Calculated properties

## Bi1 Na1 O2 in R-3m
r²SCAN results
V/N: 15 A^3/atom
measured: Bi1 Na1 O2 (C2/c): volume 15.60 Å³/atom (diffraction)

## Ba1 Hf2 O6 Sr1 in P4/mmm, +1.6% (110) biaxial strain
GGA-PBEsol results
V/N: 14 A^3/atom